Calculated properties

We ran r²SCAN+D3(BJ)-ATM on the point defect Li_Nb⁰ in Nb2Ba3LiO9 (space group P-3m1) (30-atom supercell, elemental reference states) and found that its formation energy is 13.33 eV. When calcium pyroantimonate (space group Imma) is calculated with GGA-PBEsol, the volume per atom is 12.8 Å3/atom. In the lab, Ca2Sb2O7 (Fd-3m) shows a volume of 12.27 Å³/atom (diffraction). When CuRhCoMo (space group I-4m2) is calculated with HSE, the volume per atom is 12.5 Å3/atom. We ran GGA-PBEsol on a (11-20)-oriented surface of palladium(II) selenide (space group R3m) (t_film = 21.2 Å) and found that its vacuum work function is 5.10 eV. We ran GGA-PBEsol on a (100)-oriented surface of MoTiNb2C4 (space group I-4m2) (t_film = 4.4 Å) (remark: doubtful) and found that its DOS near E_F (about ±0.2 eV) is 0.368 states/eV per atom. We ran r²SCAN on a neutral Ag-on-Mg antisite in Mg2Ag5Cu (space group Pbam) (32-atom cell) and found that its DOS near E_F (about ±0.4 eV) is 0.271 states/eV per atom. We ran r²SCAN+rVV10 on the point defect C_S in 1T-niobium disulfide (2.78% C doping) (remark: doubtful: the cells may differ in a second way, such as a distortion that only some of them made, so their differences needn't come from the stated change) and found that its a-axis lattice constant is 3.384 Å, its length of lattice vector c is 5.882 Å and its change in cell volume per atom is -0.089 %. We ran r²SCAN+SOC on the point defect Se_Te in RuSc6Te2 (space group P31m) (1 in every 6 substituted) (remark: doubtful: it includes the strain energy of another functional's geometry) and found that its ΔE_sub is -0.51 eV. When a (110)-oriented surface of Zn5La4Ca (space group P4/mmm) (t_film = 7.8 Å) is calculated with GGA-PBEsol, the vacuum work function is 3.19 eV. We ran HSE on the (010) surface of Ta2VO6 (space group C2/m) (3.7 Å film) and found that its magnetic moment per atom is 0.33 Bohr magnetons per atom. When a (001)-oriented surface of CuAg5Au6 (space group Immm) (t_film = 6.1 Å) is calculated with HSE (remark: doubtful), the DOS near E_F (about ±0.2 eV) is 0.313 states/eV per atom. When a (001)-oriented surface of SrH4N2 (space group I41/amd) (t_film = 10.9 Å) is calculated with HSE, the calculated bandgap is 3.40 eV. When a (100)-oriented surface of Pb2U (space group Cmmm) (t_film = 4.5 Å) is calculated with DFT-LDA, the vacuum work function is 4.13 eV. When Al6Cu3LiNi2Zr6 (space group P-6) is calculated with r²SCAN, the volume per atom is 16.4 Å3/atom. We ran GGA-PBEsol on Ga12Al4AsN13P2 (space group P3m1) (middle pair) and found that its DOS near E_F (about ±0.4 eV) is 0.044 states/eV per atom. When CoNbC2 (space group P4/mmm) is calculated with HSE, the DOS near E_F (about ±0.4 eV) is 0.238 states/eV per atom, the Voigt–Reuss–Hill shear modulus is 174.5 GPa, the E_VRH is 437.8 GPa, the energy of mixing ΔE_mix (reference states: NbC and CoC, both in space group Fm-3m) is 86.56 meV atom⁻¹, the isotropic Poisson ratio (VRH) is 0.255 and the polycrystalline P-wave velocity is 8.455 km s⁻¹.